Fe2CoMn2 (space group I4mm, no. 107) | PET-OMat-S (machine-learned potential) | atomic volume 11.3 Å³ per atom
CaSO4 (space group F-43m, no. 216) | DFT (PBEsol) | atomic volume 25.3 Å³ per atom [experimental value: CaSO4 (Cmcm): volume = 12.63 Å³/atom (diffraction)]
K2NaAlF6 (space group Fm-3m, no. 225), +0.75% biaxial strain in the (111) plane | PBE+D3 | atomic volume 14.2 Å³ per atom [experimental value: unstrained K2NaAlF6 (Fm-3m): volume = 13.36 Å³/atom (diffraction)]
B4N3P (space group Imm2) | PET-OMAD-S+D3(BJ) (machine-learned potential) | atomic volume 10.4 Å³ per atom
Sn3Si3C4Ge2 (space group P3m1, no. 156) | DFT (PBE) | atomic volume 16.7 Å³ per atom
tetragonal HfO2 | PET-OMat-S (machine-learned potential) | atomic volume 11.2 Å³ per atom [experimental value: HfO2 (P21/c): volume = 11.53 Å³/atom (diffraction)]
Ni | DFT (PBEsol) | atomic volume 10.4 Å³ per atom [experimental value: volume = 10.94 Å³/atom (293 K, diffraction)]
Hf3MoTi2N6 (space group C2/m, no. 12) | r2SCAN meta-GGA | atomic volume 10.7 Å³ per atom
ZnSnO3 (space group C2/m), +1.5% uniaxial strain along [001] | DFT (PBE) | atomic volume 12.9 Å³ per atom
ZrTi2Nb2N5 (space group R3m), -3.6% uniaxial strain along [0001] | DFT (PBEsol) | atomic volume 10.2 Å³ per atom
CuAu-ordered In0.5Ga0.5Sb | DFT (PBEsol) | atomic volume 31.5 Å³ per atom
LiAg2Sn (space group P4/mmm) | MACE-MPA-0 (machine-learned potential) | atomic volume 18.8 Å³ per atom [experimental value: LiAg2Sn (Fm-3m): volume = 17.90 Å³/atom (293 K, diffraction)]
Cu, +1% biaxial strain in the (001) plane | EAM (force field) | atomic volume 11.9 Å³ per atom [experimental value: unstrained Cu (Fm-3m): volume = 11.79 Å³/atom (293 K, diffraction)]
LaLuGa2O6 (space group I-42m) | SevenNet-l3i5 (machine-learned potential) | atomic volume 11.5 Å³ per atom
ordered Hg0.5Mg0.5Te (space group R3m, no. 160) | DFT-LDA | atomic volume 33.0 Å³ per atom
ordered Cd0.5Zn0.5Se (space group P3m1, no. 156), +1.5% uniaxial strain along [0001] | PBE+D3(BJ) | atomic volume 25.9 Å³ per atom
GaN, at 8 GPa | DFT-LDA | atomic volume 10.8 Å³ per atom [experimental value: GaN (P63mc) at ambient pressure: volume = 11.52 Å³/atom (diffraction)]
rock-salt SrTe | PET-OMat-S (machine-learned potential) | atomic volume 38.0 Å³ per atom
simple cubic Ge | SCAN | atomic volume 19.1 Å³ per atom [experimental value: Ge (Fd-3m): volume = 22.63 Å³/atom (298 K, diffraction)]
Hf2Au3Ga3 (space group Amm2) | DFT (PBEsol) | atomic volume 17.2 Å³ per atom
CaC2-type BaO2 | optB88-vdW | atomic volume 17.0 Å³ per atom [experimental value: volume = 16.52 Å³/atom (diffraction)]
ordered InSe0.5S0.5 (space group R3m, no. 160) | r²SCAN+D3(BJ) | atomic volume 28.0 Å³ per atom
TiTaC2 (space group Fd-3m, no. 227) | PET-OMat-S (machine-learned potential) | atomic volume 10.7 Å³ per atom
Ti2SiTe6 (space group C2/m, no. 12), -2% biaxial strain in the (001) plane | PBE+D3(BJ) | atomic volume 25.0 Å³ per atom